Crystal  Space group  System  Theory  Remark  Result  lab value
orthorhombic FeYO₃  Pnma, No. 62  -  revPBE+D3  the highest of several in any direction  LO(Γ) frequency 562 cm-1  -
Al₂Os  I4/mmm, No. 139  -  HSE06 hybrid DFT  -  lattice parameter along the a axis 3.151 Å; c 8.296 Å  a = 3.162, c = 8.302 Å (MoSi2 type)
Co2B  I4/mcm  -  rev-vdW-DF2  -  spin moment per Co atom 1.00 μB  ordered moment 0.764 μB (for Co, saturation magnetization)
Al₂FeO₄  Fd3̄m, No. 227  -  AM05  -  K_0 195 GPa  bulk modulus 211 GPa
Mo  Im-3m  -  DFT-LDA  -  K_0 295 GPa  bulk modulus 266 GPa (isothermal, piston-cylinder compression)
AlTi₂N  P6₃/mmc, No. 194  -  DFT (PBEsol)  -  K_0 166 GPa  bulk modulus 176.3 GPa (ultrasonic pulse echo)
Bi₄O₉B₂  P2₁/c, No. 14  -  PBE+D3  -  volume 13.7 Å3/atom  volume 13.55 Å³/atom (diffraction)
NiPS₃  C2/m, No. 12  -  B3LYP  it relaxed far from the starting structure  calculated band gap 3.12 eV  band gap 1.8 eV (monoclinic layered, single crystal, spectroscopic ellipsometry)
LuNaS₂  R3̄m, No. 166  -  r2SCAN meta-GGA  -  atomisation energy per atom 4.93 eV atom⁻¹  -
Bi₂Cs₃I₆Cl₃  P3̄m1, No. 164  structure from r2SCAN with the rVV10 vdW correction  B3LYP  it relaxed far from the starting structure  calculated smallest direct band-gap energy E_g,dir 3.07 eV  optical gap 2.07 eV
Fe₂Ca₃Si₃O₁₂ garnet  -  -  r2SCAN+D4  -  volume 10.9 Å3/atom  volume 10.98 Å³/atom (350 K, diffraction)
demicheleite-(Cl) (BiSCl)  -  structure from r2SCAN with the rVV10 vdW correction  G₀W₀@r2SCAN, plus r2SCAN's shift by spin-orbit coupling  -  calculated band gap 2.18 eV  band gap 1.89 eV (experimental value quoted from Springer Materials)